First-principles data

Y2Ni3Zn (R-3m) by r2SCAN meta-GGA → shear modulus of elasticity 42 GPa, Young's modulus E 112 GPa
Dy2PdZn16 (R3m) by r2SCAN meta-GGA → shear modulus of elasticity 51 GPa, Young's modulus E 131 GPa
Mg6TiO8 (Fm-3m) by r2SCAN+rVV10 → shear modulus of elasticity 112 GPa, Young's modulus E 268 GPa
Pr₅Pb₂Bi₂ (Cmce) by r2SCAN meta-GGA → shear modulus of elasticity 23 GPa, Young's modulus E 60 GPa
Li₆Sr₂Al (C2/m) by r2SCAN+rVV10 → shear modulus of elasticity 8 GPa, Young's modulus E 21 GPa
Pb₂Pa₂O₇ (Fd3̄m) by r2SCAN meta-GGA → shear modulus of elasticity 49 GPa, Young's modulus E 130 GPa
Mg₇Si₈O₂₂(O₂) (C2/m) by r2SCAN meta-GGA → shear modulus of elasticity 49 GPa, Young's modulus E 125 GPa
hematite (iron(III) oxide) by r2SCAN+U+rVV10 → shear modulus of elasticity 94 GPa, Young's modulus E 247 GPa; vs experiment: shear modulus 92.8 GPa (hematite, 298 K), Young's modulus 275 GPa (hematite)
YNiAl₅ (P4/mmm) by r2SCAN meta-GGA → shear modulus of elasticity 73 GPa, Young's modulus E 175 GPa
LaSn₅ (Immm) by r2SCAN+rVV10 → shear modulus of elasticity 28 GPa, Young's modulus E 71 GPa
Ti₄VSi₃ (I4/mcm) by r2SCAN+rVV10 → shear modulus of elasticity 96 GPa, Young's modulus E 241 GPa
Rh4In3Ga (P4/mmm) by r2SCAN meta-GGA → shear modulus of elasticity 70 GPa, Young's modulus E 186 GPa
SrCu₂Sn₂ (C2/m) by r2SCAN+rVV10 → shear modulus of elasticity 36 GPa, Young's modulus E 91 GPa
TcCo5Al2 (I4/mmm) by r2SCAN meta-GGA → shear modulus of elasticity 100 GPa, Young's modulus E 256 GPa
orthorhombic dimolybdenum carbide by r2SCAN meta-GGA → shear modulus of elasticity 157 GPa, Young's modulus E 403 GPa; vs experiment: shear modulus 139 GPa (ultrasonic pulse-echo), Young's modulus 351 GPa (ultrasonic pulse-echo)
iridium diselenide (Pnma) by r2SCAN meta-GGA → shear modulus of elasticity 64 GPa, Young's modulus E 161 GPa